compound  symmetry  measured  functional  volume [Å³/atom]
La3SnC  Pm-3m  -  r2SCAN+rVV10  28
Ga4Sb3As  Pmn21  -  r2SCAN+rVV10  27
As1 B3 O6  P2<sub>1</sub>2<sub>1</sub>2<sub>1</sub>  -  r2SCAN+rVV10  13
Cu2 Mg1 O4 Ti1  C2/c  -  DFT-r2SCAN  11
Ba1 Hf6 K1 N9  P312  -  DFT-r2SCAN  15
Ga1 Nd1 Ni1  P4/nmm  -  DFT-r2SCAN  20
NaCrTiO4  Pmc21  -  DFT-r2SCAN  10
Bi1 O6 Si2 Tl1  C2/c  -  DFT-r2SCAN  14
SrB<sub>2</sub>O<sub>4</sub> (strontium metaborate)  Pbcn  volume = 12.26 Å³/atom (293 K, diffraction)  DFT-r2SCAN  12
Na2Mg2Zr4Ru3  I4/mmm  -  DFT-r2SCAN  22
alpha-tin  -  volume = 34.19 Å³/atom (diffraction)  DFT-r2SCAN  35
tetragonal SiS2  I-42d  volume = 21.34 Å³/atom (diffraction)  r2SCAN+rVV10  22